{"formula": "C2INO", "sg": "P-1", "case": "pressure: 8 GPa", "xc": "rVV10", "lowest Γ-point phonon frequency excluding acoustic modes (imaginary reported as negative) [cm^-1]": 53.62}
{"formula": "Ag2HfCl6", "sg": "P-31m", "xc": "DFT (LDA)", "formation energy [eV per atom]": -1.35}
{"formula": "Mg2Al2S2Se3", "sg": "P-3m1", "case": "-4.5% strain applied along the [1-100] axis", "xc": "r2SCAN+D3(BJ)", "lowest Γ-point phonon frequency excluding acoustic modes (imaginary reported as negative) [cm^-1]": 37.08}
{"formula": "Fr2AgBiBr2Cl4", "sg": "I4/mmm", "xc": "DFT-r2SCAN", "lowest Γ-point phonon frequency excluding acoustic modes (imaginary reported as negative) [cm^-1]": 19.35, "average high-frequency dielectric constant": 4.054, "static refractive index n(0) averaged over directions": 2.013, "double refraction (ne − no)": 0.138}
{"formula": "CdGa2O4", "sg": "Fd-3m", "case": "in the unit cell of ZnGa2O4", "xc": "r2SCAN+D3(BJ)", "calculated lowest direct band-gap energy E_dir [eV]": 3.109, "observed": "unstrained CdGa2O4 (Fd-3m): band gap 3.5 eV (powder, diffuse reflectance)"}
{"formula": "In4NPAs2", "sg": "P3m1", "case": "+3% (10-10) biaxial strain, out-of-plane dimension fixed", "xc": "SevenNet-0 (machine-learned potential)", "remark": "without LO-TO splitting", "maximum zone-center phonon frequency (no LO-TO splitting) [cm^-1]": 446}
{"formula": "CaGa3", "sg": "Pm-3m", "xc": "DFT (LDA)", "volume [Å³ per atom]": 18.6}
{"formula": "Pt", "sg": "Fm-3m", "case": "+2.25% biaxial strain in the (111) plane, other dimensions held", "xc": "LDA (VWN)", "electronic density of states near the Fermi level (within about 0.2 eV) [states/eV per atom]": 1.932, "avg. Fermi velocity vF [10⁵ m/s]": 3.981, "Drude ħω_p (rms average over x, y and z) [eV]": 8.402, "ωp (basal plane) [eV]": 8.271, "Drude plasma frequency for light polarized along c [eV]": 8.657, "orientationally averaged ρλ figure of merit [10⁻¹⁶ Ω m²]": 3.654, "observed": "unstrained Pt (Fm-3m): plasma energy 5.15 eV (Drude fit by eye to infrared optical constants), plasma energy 6.6 eV (300 K, infrared Drude fit), plasma energy 5.1 eV"}
{"formula": "PdPtSn2S8", "sg": "P-1", "case": "+3.6% biaxial strain in the (100) plane, other dimensions held", "xc": "r2SCAN+D3(BJ)", "remark": "without LO-TO splitting", "maximum zone-center phonon frequency (no LO-TO splitting) [cm^-1]": 328}
{"formula": "ScLaNi4", "sg": "F-43m", "xc": "vdW-DF2", "volume [Å³ per atom]": 16.6}
{"formula": "half-Heusler NbIrGe", "sg": "F-43m", "case": "-3% uniaxial strain along [111]", "xc": "DFT-r2SCAN", "unit cell dimension a [Å]": 5.964, "density ρ [g/cm^3]": 11.21, "⟨dNN⟩ [Å]": 2.543, "d_min(Ge–first shell) [Å]": 2.545, "d_max from Ge to its first coordination shell [Å]": 2.595, "mean transverse normal strain [%]": 0.893}
{"formula": "zinc-blende BeS", "sg": "F-43m", "xc": "PBEsol on HSE06 bands + spin-orbit coupling", "direction-averaged μe at room temperature [cm²/Vs]": 512.3, "average electron mobility in the strained plane at room temperature [cm²/Vs]": 512.3, "electron mobility perpendicular to the strained plane at room temperature [cm²/Vs]": 512.3, "directionally averaged hole mobility at room temperature [cm²/Vs]": 138.1, "300 K average hole mobility in the plane of the applied strain [cm²/Vs]": 138.1, "component of the hole mobility tensor normal to the strained plane at room temperature [cm²/Vs]": 138.1}